Calculated properties

## Bi2 Br2 O1 S1 in P-4m2
rev-vdW-DF2 results
calculated band gap: 1.11 eV

## beta-NiZn in Pm-3m, -2.4% uniaxial strain along [001]
DFT (PBEsol) results
calculated band gap: 0.00 eV

## B2 Nb2 O7 S1 in Cm, -3% biaxial strain in the (010) plane, other dimensions held
PBE0@PBE results
calculated band gap: 3.22 eV

## Cd1 Pb1 Se1 Te1 in R3m, +3% uniaxial strain along [11-20]
hybrid DFT (HSE06) results
calculated band gap: 0.48 eV

## Ge1 O4 Si1 in P21, on the lattice of SnSiO4
HSE06@PBE results
calculated band gap: 6.08 eV

## La2S3 in Pnma, +1% biaxial strain in the (001) plane
HSE03 results
calculated band gap: 1.42 eV
expt.: unstrained La2S3 (phase not stated): band gap = 2.91 eV

## Nb1 S4 Sb1 in P3m1, on the lattice of SbVS4
SCAN results
calculated band gap: 0.00 eV

## Pt1 Si1 Ti1 in F-43m, +1% uniaxial strain along [001]
GW (G0W0 from PBEsol) results
calculated band gap: 1.23 eV

## Mo1 Te2, sheet
hybrid DFT (HSE06) results
calculated band gap: 1.74 eV

## Ag1 Al1 in R-3m
DFT (PBE) results
calculated band gap: 0.00 eV

## SiPCl in P1, +0.8% uniaxial strain along [001]
r2SCAN+D3(BJ) results
calculated band gap: 0.91 eV

## Hf1 O4 Zr1 in P-4m2, on the lattice of HfTiO4
DFT (LDA) results
calculated band gap: 4.12 eV

## hexagonal diamond Si in P63/mmc
GFN1-xTB (tight binding) results
calculated band gap: 0.47 eV
expt.: band gap = 1.2 eV (4-layer polytype, optical transmission)

## InGa2N3 in P3m1
DFT (PBEsol) results
calculated band gap: 0.44 eV

## BaSr2Ti3O9 in P4/mmm, +3% uniaxial strain along [110]
hybrid DFT (HSE06) results
calculated band gap: 3.13 eV

## alpha-Sn, at 4 GPa
DFT (PBEsol) results
calculated band gap: 0.00 eV
expt.: Sn (α, Fd-3m) at ambient pressure: band gap = 0.0 eV (0 K)

## Co2 Mn1 in P-3m1, at 7.5 GPa
PW91 results
calculated band gap: 0.00 eV

## Bi3 Ge1 Sb1 Te7 in P3m1, -2.25% biaxial strain in the (0001) plane, other dimensions held
HSE06@PBE results
remark: doubtful: the step to a band edge, which was taken from another method's bands, may not hold here
calculated band gap: 0.57 eV

## Bi1 Cl1 Te1, sheet, +0.8% uniaxial strain along a shortest lattice vector
HSE06+D3(BJ) results
calculated band gap: 2.48 eV

## B1 Li1 in P63/mmc
DFT (PBEsol) results
calculated band gap: 0.00 eV

## HgGeNAs in P3m1
MS2 results
calculated band gap: 0.00 eV

## ZrSnSi2O8 in Immm, -1.5% biaxial strain in the (001) plane
HSE06@PBE results
calculated band gap: 4.69 eV

## wurtzite CdSe in P63mc
GW (G0W0 from PBE) results
calculated band gap: 1.35 eV
expt.: band gap = 1.7 eV (hexagonal)

## rock-salt SrTe in Fm-3m, -1.2% uniaxial strain along [001]
GW (G0W0 from PBE) results
calculated band gap: 2.90 eV
expt.: unstrained SrTe (Fm-3m): smallest direct gap = 3.6 eV (optical spectroscopy)